Computed values

triclinic CaSi2O5, beryllium in an interstitial position by the study of a defect (r²SCAN, against HSE06's band edges) → defect formation energy at mid-gap under the most favorable growth conditions 1.72 eV, interstitial E_f at E_F = E_g/2 (elemental chemical potential) 0.17 eV
NpTi2O6 in C2/m by r²SCAN+U → mean atomic volume 12 Å³/atom
Pd2DyP2 in I4/mmm, no. 139 by r2SCAN → mean atomic volume 16 Å³/atom
Cu2Al2Se3S in C2 by HSE06 → calculated energy gap 2.5 eV
Rh6Sc2B in Fm-3m, no. 225 by r2SCAN → calculated energy gap 0.0 eV
half-Heusler SnRhNb (100) surface by r²SCAN+rVV10 → surface formation energy 2.5 J/m²
Ta12Ca7BaO38 in R3, no. 146 by r2SCAN → compression modulus 90 GPa
COS in R3m, no. 160 by DD-r²SCANH → calculated energy gap 8.0 eV
SnPd2Dy (110) surface in Fm-3m, no. 225 by r2SCAN → surface formation energy 1.1 J/m²
ZrGd2O5 in Pnma, no. 62 by an estimate of Ce³⁺'s light (PBEsol ΔSCF and a learned potential's force constants, scaled to measurement) → estimated Ce³⁺ 5d→4f emission energy 2.71 eV
InZr (211) surface in P4/mmm, no. 123 by r2SCAN → surface formation energy 1.5 J/m²
Ba2PbOsO6 in C2/m by r2SCAN → site magnetic moment (max.) 0.90 Bohr magnetons, net magnetization 0.15 T, absolute DOS spin polarization at E_F 100 %, ferromagnetic stabilization energy relative to the lowest competing magnetic order 6 meV per magnetic atom
W5SiB18 in P3m1 by r2SCAN → mean atomic volume 9 Å³/atom
ordered Mg0.5Cd0.5O in R-3m, no. 166 by HSE06 with spin-orbit coupling where it matters, at 300 K → HSE06 electron DOS mass 0.26 m_0
Al2Zn2Ce (112) surface in I4/mmm, no. 139 by RPBE → DFT (RPBE) adsorption energy for H* -0.14 eV, adsorption energy of CH3 calculated with the RPBE functional 0.67 eV, energy of adsorption of H minus that of CH3 using the Hammer–Hansen–Nørskov revised PBE (RPBE) functional -0.81 eV
InV2N (10-10) surface in P63/mmc, no. 194 by PBEsol → electron work function 4.0 eV
InNd2Te in R-3m, no. 166 by r²SCAN+rVV10 → formation enthalpy -1.1 eV per atom
AuCa in Pm-3m, no. 221 by r2SCAN → mean atomic volume 23 Å³/atom
Ti2CS MAX phase (10-10) surface by r2SCAN → surface formation energy 1.8 J/m²
Co2ThGe2 (001) surface in I4/mmm, no. 139, slab: large by r2SCAN → r2SCAN-calculated oxygen adsorption energy ΔE_O -2.02 eV
Zn2Sn2As3N in C2 by r2SCAN → mean atomic volume 22 Å³/atom
Ho3ONSe2 (20-1) surface in C2/m, no. 12 by r2SCAN (remark: 4f levels left out) → VBM depth below vacuum 5.1 eV
Ga2Se3 in P21/m by r²SCAN+D4 → mean atomic volume 27 Å³/atom [measured: Ga2Se3 (Cc): volume = 24.56 Å³/atom (diffraction)]
cinnabar-type HgSe, substitutional copper on the mercury site by the study of a defect (r²SCAN+rVV10, against HSE06's band edges, with one trapped carrier's self-interaction removed) → defect formation energy at mid-gap under the most favorable growth conditions 0.56 eV